First-principles data

Within DFT-PBEsol, KIrS2 (P-3m1) (remark: without LO-TO splitting) is found to have a highest Γ-point phonon frequency of 344 1/cm.
Within hybrid DFT (HSE06), tetragonal Ba$_2$Hf$_3$O$_{12}$Pb$_2$Zr (P$\bar{4}$m2, no. 115) is found to have a cell volume per atom of 14 Å³/atom.
Within PET-OMAD-S (machine-learned potential), MgRu2Ge2 (I4/mmm) is found to have a heat of formation of -0.2 eV per atom.
Within hybrid DFT (HSE06), orthorhombic AgBr$_4$CuZn (P222, no. 16) is found to have an average electron effective mass of 0.29 m_e.
Within DFT-PBEsol, monoclinic GePd$_2$Si (P2$_1$, no. 4) is found to have a shortest interatomic distance of 2.426 angstrom.
Neutral interstitial F (F$_\text{i}$) in tetragonal B$_2$Cu$_2$O$_6$Sr (I4/mcm, no. 140) (vs. pure elements, 44 atoms/cell) was studied in DFT-PBEsol (remark: not the ground state), where its formation energy equals -2.1 eV.
A Ti atom occupying a Zn lattice site (Ti$_\text{Zn}$) in kesterite-type Cu$_2$GeS$_4$Zn (site fraction 1/4) was studied in PET-OMat-S (machine-learned potential), where its ΔE$_{sub}$ equals -0.1 eV.
α-CN$_2$Sr was studied in DFT-PBEsol, where its calculated widest gap in the density of states around E$_F$ equals 3.591 eV and its calculated highest occupied to lowest unoccupied eigenvalue gap equals 3.591 eV.
the (001) tetragonal Pb$_5$Se$_4$Te surface (I4/mmm, no. 139) (15.4 Å thick) was studied in hybrid DFT (HSE06), where its calculated band gap equals 0.8 eV.
Within DFT (r2SCAN), a Ge atom occupying a Si lattice site (Ge$_\text{Si}$) in tetragonal Sc$_5$SiTe$_4$ (I4/m, no. 87) (site fraction 1/4) is found to have a cell length a of 9.239 angstrom, a lattice parameter c of 5.784 angstrom, a mean dopant–neighbour distance over the 6 closest atoms of 2.756 angstrom and a change in cell volume per atom of 0.100 %.
Within DFT (r2SCAN), tetragonal BiLa$_2$O$_8$Sb (I$\bar{4}$, no. 82) (remark: doubtful) is found to have a hole conductivity effective mass (directional harmonic mean) of 3.750 m_e.
Sc3As2Se (C2/m) was studied in hybrid DFT (HSE06), where its density of electronic states g(E) within roughly 0.4 eV on either side of the Fermi level equals 0.254 states/eV per atom.
Within DFT (r2SCAN), a thin film exposing the (11$\bar{2}$0) face of CMoTi (≈8 Å thick, Ti → Hf substitution at the outermost Ti sites) is found to have an electron work function of 3.3 eV.
the (100) orthorhombic Ca$_2$MgSe$_3$ surface (Immm, no. 71) (6.1 Å thick) was studied in hybrid DFT (HSE06), where its electron affinity χ equals 3.4 eV.
The (100) surface of NiFe (P4/nmm) (7.3 Å film) was studied in DFT (r2SCAN), where its density of electronic states g(E) within roughly 0.2 eV on either side of the Fermi level equals 0.876 states/eV per atom, its spin polarisation in the vicinity of the Fermi level equals -63.03 % and its largest local spin magnetic moment μ$_{spin}$ equals 3.052 Bohr magnetons.
In the lab, O3W (hexagonal, P6/mmm) shows a band gap of 2.74 eV (nanostructure, UV-vis diffuse reflectance). Within hybrid DFT (HSE06), a Te atom occupying a W lattice site (Te$_\text{W}$) in hexagonal O$_3$W (P6/mmm, no. 191) (site fraction 1/6) is found to have a calculated widest gap in the density of states around E$_F$ of 1.823 eV and a calculated highest occupied to lowest unoccupied eigenvalue gap of 1.823 eV.